DFT results

crystal  symmetry  system  functional  remark  result  measured
Cu2Ge  P4/nmm  (100) surface, 9.2 Å film  rMS-RPBEl  -  work function φ 4.50 eV  -
Sc2MnGe2  P4/mbm, No. 127  Cu dopant on a Mn site (Cu_{Mn}), sublattice concentration 1/6  PBEsol  not the ground state  electronic density of states near the Fermi level (within about 0.4 eV) 0.744 states/eV per atom; spin polarization around the Fermi energy -27.03 %; total spin moment m_s of the cell 12.18 Bohr magnetons; maximum atom-resolved spin moment 2.958 Bohr magnetons  -
NaAlP2Se6  -  As dopant on a P site (As_{P}) in a sheet, 7.14% As-doped  HSE06  -  z_max − z_min of the atomic positions 3.498 Å; doped-site bond distance d_avg, averaged over the 4 nearest neighbours 2.325 Å; ΔA_atom/A_atom 0.290 %  -
CsMnBiCl6 (11-20)  P312, No. 149  thickness t = 10.2 Å  r2SCAN+rVV10  doubtful: it includes the strain energy of another functional's geometry  surface energy per unit area 0.25 J m⁻²  -
MgY2Ni  P4/mmm, No. 123  -  r2SCAN  -  electronic density of states near the Fermi level (within about 0.4 eV) 0.701 states/eV per atom  -
Au2Sn2Sb (010)  Cmc21, No. 36  thickness t = 12.6 Å  PET-OMAD-S (machine-learned potential)  -  surface energy per unit area 0.54 J m⁻²  -
Ni9Si2Sb  P4/mmm, No. 123  neutral Sb on the Ni site (Sb_{Ni}) (site 4 of 4), 48-atom host supercell  r2SCAN  -  mean outward displacement of first-shell atoms from the defect site 0.121 Å; largest atomic shift in the host crystal 0.336 Å  -
Zr2V3Ir (10-10)  P63/mmc, No. 194  thickness t = 8.9 Å  r2SCAN+SOC  -  work function φ 3.59 eV  -
alpha-AgGaO2  R-3m  -  HSE06  -  calculated max. energy gap near E_F 2.036 eV; calculated energy separation between the highest filled and lowest empty states 2.036 eV  band gap = 2.5 eV (3-layer polytype, powder, diffuse reflectance)
Cu2GeSe3 (100)  Cmc21, No. 36  thickness t = 5.8 Å  PBEsol  -  ionization energy 5.03 eV  -
MoRh4  I4/m, No. 87  -  HSE06  -  calculated bandgap 0.00 eV  -
Mg2Zn3SSe4 (100)  Imm2, No. 44  thickness t = 8.0 Å  LDA  doubtful: it includes the strain energy of another functional's geometry  surface energy per unit area 0.60 J m⁻²  -